Task: estimate the GGA-PBE result for hafnium tin sulfide (HfSnS4) (space group I2_12_12_1, No. 24).
Answer: atomic volume 25.3 Å^3/atom

Q: What does GGA-PBE give for strontium titanium oxide (SrTiO3) (space group P4mm, No. 99)?
A: The direction-averaged optical dielectric constant is 6.128, the long-wavelength index of refraction (isotropic average) is 2.475 and the n_e − n_o is -0.030.
Experiment gives SrTiO3 (Pm-3m) an electronic permittivity of 6.1 (refractive index squared). Experiment gives SrTiO3 (cubic, Pm-3m) a refractive index of 2.41 (298 K). Experiment gives SrTiO3 (phase not stated) a size of the birefringence of 0.0024 (single crystal, fully 18O-substituted, approximate low-temperature maximum, under 1.40 kV/cm along [110], rotating analyzer).

Task: estimate the PBE+D3(BJ) result for Bi5Sb3Se12 (space group Pm, No. 6) (under +5.4% shear between [100] and [010]) (remark: doubtful: the k-points may have missed a band edge, or a crossing of bands).
Answer: computed band gap 0.82 eV

Q: What does GGA-PBEsol give for Pb2HfSnO6 (space group I4/m) (+1.6% biaxial strain in the (100) plane, other dimensions held)?
A: The mean nearest-neighbour distance is 2.198 Å, the shortest Pb–neighbor distance in the first coordination shell is 2.670 Å and the longest Pb bond length in the first coordination shell is 3.209 Å.

Task: estimate the rSCAN result for potassium palladium carbide (K2PdC2) (space group P-3m1, No. 164) (uniaxially strained by +2.4% along [0001]).
Answer: atomic volume 23.9 Å^3/atom

Q: What does r²SCAN give for zinc-blende Si0.5Ge0.5?
A: The computed band gap is 0.77 eV.
Experiment gives Si0.5Ge0.5 (alloy, amorphous) an optical gap of 1.45 eV (film, hydrogenated a-Si,Ge:H, about 50 at.% Ge, glow discharge, Tauc plot).

Task: estimate the HSE06@PBE result for low clinoenstatite magnesium metasilicate (under +3.38% shear between [010] and [001]).
Answer: computed band gap 6.48 eV
When unstrained MgSiO3 (enstatite, Pbca) is measured, the band gap is 8.8 eV (300 K, normal-incidence specular reflectance).

Q: What does GGA-PBE give for ZrGeTe4 (space group Cmc2_1, No. 36) (remark: doubtful: it includes the strain energy of another functional's geometry)?
A: The formation energy from the elements is -0.52 eV atom⁻¹.

Q: What does WC give for rubidium gallium copper arsenide (RbGaCuAs2) (space group P-4m2, No. 115) (pressurized to 8 GPa) (remark: doubtful)?
A: The density of states within about 0.2 eV of the Fermi energy is 0.195 states/eV per atom.

Task: estimate the PET-MAD-S 1.6 (machine-learned potential) result for HfReS2Te2 (space group Imm2, No. 44).
Answer: bulk elastic modulus 46 GPa

Q: What does r²SCAN give for indium gallium aluminum antimonide (In2GaAlSb4) (space group Pmm2, No. 25)?
A: The computed band gap is 0.44 eV.

Q: What does rSCAN give for lutetium aluminum niobium oxide (LuAlNb2O8) (space group Cm, No. 8)?
A: The conduction-band effective mass is 1.26 mₑ.

Q: What does GFN1-xTB (tight binding) give for SnSi7 (space group Amm2) (-1% biaxial strain in the (001) plane)?
A: The computed band gap is 0.00 eV.

Task: estimate the PBE+D3(BJ) result for Ga4TeSeS2 (space group P3m1, No. 156) (uniaxially strained by +2% along [1-100]) (remark: without LO-TO splitting).
Answer: highest-frequency Γ mode without LO–TO splitting 327 cm-1

Task: estimate the rev-vdW-DF2 result for beta-tin(II) sulfide (space group Cmcm, No. 63).
Answer: directional harmonic mean hole mass ⟨1/m_h*⟩⁻¹ 0.120 mₑ
Experimentally, SnS (orthorhombic, Pnma) has a hole mass of 0.95 m_e (density-of-states).

Task: estimate the B3LYP result for GeSn2N4 (space group P2_1/m, No. 11).
Answer: computed band gap 2.25 eV

Q: What does rev-vdW-DF2 give for W2Re2SSe7 (space group P3m1, No. 156) (remark: doubtful)?
A: The density of states within about 0.4 eV of the Fermi energy is 0.440 states/eV per atom.

Task: estimate the GGA-PBE result for tungsten molybdenum vanadium selenide (WMo2VSe8) (space group P-6m2, No. 187) (remark: doubtful: it includes the strain energy of another functional's geometry).
Answer: formation energy from the elements -0.61 eV atom⁻¹

Q: What does r²SCAN give for vacancy-ordered double perovskite cesium hexabromopalladate (space group Fm-3m, No. 225) (remark: without LO-TO splitting)?
A: The highest-frequency Γ mode without LO–TO splitting is 249 cm-1.
Experimentally, it has a highest zone-centre phonon of 255 cm⁻¹ (powder, far-infrared ATR peak).

Task: estimate the GGA-PBE result for InAlPSb (space group Pmm2, No. 25).
Answer: ρ 4.373 g cm⁻³, mean nearest-neighbour distance 2.550 Å, a 4.245 Å, b-axis length 4.322 Å, c-axis length 6.097 Å and mean Al-site bond distance (CN = 4) 2.561 Å

Q: What does r²SCAN give for Sr2SnNbO6 (space group P4/mmm)?
A: The atomic volume is 13.4 Å^3/atom.

Task: estimate the r²SCAN result for B2 LuIr (space group Pm-3m).
Answer: atomic volume 18.7 Å^3/atom
In experiments on it, the volume is 18.46 Å³/atom (diffraction).

Task: estimate the r²SCAN result for Ge2BiSb3Te8 (space group Cm, No. 8) (uniaxial [010] strain of +3%, laterally clamped).
Answer: strain energy per atom 5.099 meV atom⁻¹

Q: What does GGA-PBE give for the Au-Ni-Ag compound Au2NiAg (space group F-43m, No. 216)?
A: The computed band gap is 0.00 eV.

Q: What does GGA-PBEsol give for AlB2P3 (space group R32, No. 155) (remark: doubtful: it includes the strain energy of another functional's geometry)?
A: The formation energy from the elements is 0.15 eV atom⁻¹.

Task: estimate the GGA-PBEsol result for monteponite (cadmium(II) oxide).
Answer: isotropic shear modulus μ (Hill approximation) 48.31 GPa, Young's modulus (Voigt–Reuss–Hill average) 130.5 GPa, VRH Poisson's ratio 0.351, longitudinal wave velocity of the polycrystalline aggregate 5.073 km/s, isotropic aggregate V_S 2.430 km/s and Θ_D (elastic) 345.7 K
In the lab, it shows a Debye temperature of 255 K (NaCl type, 298 K, diffraction, X-ray Debye-Waller factors).

Task: estimate the DFT-LDA result for β-cobalt aluminide.
Answer: density of states within about 0.2 eV of the Fermi energy 0.423 states/eV per atom and Fermi velocity averaged over the Fermi surface 2.991 10⁵ m/s

Q: What does GGA-PBE give for SmO (space group Fm-3m) (at 12 GPa)?
A: The density of states within about 0.2 eV of the Fermi energy is 3.175 states/eV per atom, the Fermi velocity averaged over the Fermi surface is 0.663 10⁵ m/s, the spin polarisation of the electronic states near the Fermi level is 94.90 % and the largest local magnetic moment (spin contribution) is 5.454 Bohr magnetons.

Task: estimate the PBE+rVV10L result for the Sc-Al-Bi compound Sc2AlBi3 (space group P-6m2, No. 187).
Answer: density of states within about 0.2 eV of the Fermi energy 0.363 states/eV per atom

Q: What does GGA-PBE give for CuCrOS (space group Pm) (+3.6% shear strain between [010] and [100])?
A: The largest local magnetic moment (spin contribution) is 2.998 Bohr magnetons.

Q: What does WC give for cubic SrZrO3 (space group Pm-3m)?
A: The lowest ω_opt(Γ) (< 0 if imaginary) is -57.71 cm-1.

Q: What does GGA-PBEsol give for nickel tungsten oxide (Ni3WO6) (space group R3, No. 146)?
A: The magnetic moment is 0.20 μ_B/atom.